* SiSn (P-4m2): MS-B86bl volume 27.3 A^3/atom
* NbTa2Ge2Si4 (Fmm2, No. 42): HSE06 hybrid DFT volume 15.0 A^3/atom
* Al3Te2Se2 (C2/m, No. 12): PBEsol+D4 volume 22.3 A^3/atom
* C2H9N4O4P (Cc, No. 9): r²SCAN+D3(BJ) volume 8.8 A^3/atom [lab value: volume 9.31 Å³/atom (293 K, diffraction)]
* Hf4InC2Sb (P-6m2), at 7.5 GPa: DFT (PBEsol) volume 16.3 A^3/atom
* AlIn (Pmmn): DFT (PBEsol) volume 22.3 A^3/atom
* Fe3Se4 (C2/m, No. 12), uniaxially strained by -1% along [100]: DFT (PBEsol) volume 15.1 A^3/atom [lab value: unstrained Fe3Se4 (C2/m): volume 17.70 Å³/atom (diffraction)]
* Cu4LiAl (C2/m), +1% uniaxial strain along [001]: r2SCAN meta-GGA volume 12.1 A^3/atom
* rock-salt GaP (Fm-3m): AM05 volume 16.4 A^3/atom [lab value: GaP (F-43m): volume 20.24 Å³/atom (diffraction)]
* Ag2GeS3 (Cmc21, No. 36), uniaxially strained by -3.6% along [010]: r2SCAN meta-GGA volume 22.1 A^3/atom [lab value: unstrained Ag2GeS3 (Cmc21): volume 22.06 Å³/atom (diffraction)]
* WPt2Co (Cmcm, No. 63), under 2 GPa: DFT-LDA volume 13.5 A^3/atom
* Ru2IrO6 (P-3m1, No. 164), (0001) biaxial strain, ε = +1.6%: MACE-MPA-0 (machine-learned potential) volume 9.9 A^3/atom